PET-OMat-S (machine-learned potential) gives hexagonal LaPd2 in P6/mmm, hexagonal a volume of 22.8 Å³ per atom.

DFT (LDA) predicts that tetragonal SnMgO2 in P4mm, tetragonal has a volume of 16.5 Å³ per atom.

PBE+D3(BJ) gives tetragonal CuSn2ZnO4 in P4mm, tetragonal a volume of 14.5 Å³ per atom.

r2SCAN+D3(BJ) gives orthorhombic Ca2PbO4 in Pbam, orthorhombic a volume of 13.7 Å³ per atom. Experimentally, it has a volume of 13.73 Å³/atom (diffraction).

rigid-ion Morse (force field) gives cubic Ba2ZrTiO6 in Fm-3m, cubic ((001) in-plane biaxial strain of +4.5%) a volume of 14.5 Å³ per atom.

PET-OMat-S (machine-learned potential) predicts that cubic TiV2 in Fd-3m, cubic (uniaxially strained by +0.75% along [111]) has a volume of 15.0 Å³ per atom.

DFT-PBEsol predicts that MgCdTe2 in R3m has a volume of 33.8 Å³ per atom.

MEAM (force field) predicts that orthorhombic Fe2Co3Ni3 in Pmmm, orthorhombic ((001) in-plane biaxial strain of +1.5%) has a volume of 11.4 Å³ per atom.

PET-OMat-S (machine-learned potential) predicts that orthorhombic CdMg3S2Se2 in Cmm2, orthorhombic has a volume of 25.7 Å³ per atom.

PET-OMAD-S (machine-learned potential) gives rhombohedral Sc4In3N7 in R-3m, rhombohedral ((0001) in-plane biaxial strain of -1%) a volume of 11.6 Å³ per atom.

DFT-PBEsol predicts that rock-salt SiC in Fm-3m has a volume of 8.2 Å³ per atom. In experiments on SiC (R3m), the volume is 10.33 Å³/atom (diffraction).

DFT-PBE gives tetragonal TiHfCN in P4/mmm, tetragonal a volume of 11.1 Å³ per atom.

GFN1-xTB (tight binding) predicts that zinc-blende Si0.5Ge0.5 in F-43m, cubic (uniaxially strained by +1% along [111]) has a volume of 23.3 Å³ per atom.

GFN1-xTB (tight binding) gives alpha-GaN a volume of 13.0 Å³ per atom. Measurements on it find a volume of 11.52 Å³/atom (diffraction).

SevenNet-0 (machine-learned potential) predicts that monoclinic BaBiO3 in C2/m, monoclinic ((001) in-plane biaxial strain of +1%) has a volume of 17.4 Å³ per atom. In experiments on unstrained BaBiO3 (C2/m), the volume is 16.42 Å³/atom (diffraction).

PBE+U predicts that Mg2MnP2O8 in P21/c has a volume of 13.2 Å³ per atom. In experiments on it, the volume is 12.46 Å³/atom (diffraction).

GFN1-xTB (tight binding) predicts that CuPt-ordered In0.5Al0.5P (uniaxially strained by +0.75% along [11-20]) has a volume of 23.9 Å³ per atom.

DFT-PBEsol gives delafossite CuAlO2 in R-3m, rhombohedral ((0001) in-plane biaxial strain of -1.6%) a volume of 9.7 Å³ per atom. Experiment gives unstrained CuAlO2 (R-3m) a volume of 10.04 Å³/atom (diffraction).

DFT (LDA) gives monoclinic HfWNb2N4 in P2/m, monoclinic a volume of 10.4 Å³ per atom.

PBE+D3 predicts that monoclinic ordered AlAs0.8Sb0.2 in Cm, monoclinic has a volume of 24.6 Å³ per atom.

SCAN predicts that zinc-blende BeS in F-43m has a volume of 14.3 Å³ per atom.

MACE-MPA-0 (machine-learned potential) predicts that NaKNiF4 in I4mm has a volume of 14.8 Å³ per atom.

CHGNet 0.3.0 (machine-learned potential) gives tetragonal ordered Hf0.5Zr0.5O2 in I-4m2, tetragonal a volume of 14.5 Å³ per atom.

DFT-PBEsol gives rutile-type ZrO2 in P42/mnm, tetragonal ((001) in-plane biaxial strain of -0.75%) a volume of 12.6 Å³ per atom. When unstrained ZrO2 (P21/c) is measured, the volume is 11.74 Å³/atom (diffraction).

DFT-PBE gives Ca2Mn2SiGe3 in Immm a volume of 19.7 Å³ per atom.

EAM (force field) gives W2Mo in Cmme a volume of 15.8 Å³ per atom.

PET-OMat-S (machine-learned potential) gives orthorhombic ordered Sc0.5In0.5N in Cmmm, orthorhombic a volume of 12.3 Å³ per atom.

DFT-PBE predicts that orthorhombic GeZr2O6 in C222, orthorhombic has a volume of 22.7 Å³ per atom.

SevenNet-l3i5 (machine-learned potential) predicts that trigonal Pb3HfZr2O9 in P3m1, trigonal ((0001) in-plane biaxial strain of +1.5%) has a volume of 15.3 Å³ per atom.

DFT-PBEsol predicts that FeCoB2 in I-4m2 (-1% uniaxial strain along [100]) has a volume of 7.7 Å³ per atom.

DFT-PBEsol gives monoclinic ordered NiGe0.4Si0.6 in C2/m, monoclinic a volume of 12.5 Å³ per atom.

PET-OMAD-S (machine-learned potential) predicts that hexagonal Cd3B2Pb3C2 in P-6m2, hexagonal (pressurized to 4 GPa) has a volume of 18.2 Å³ per atom.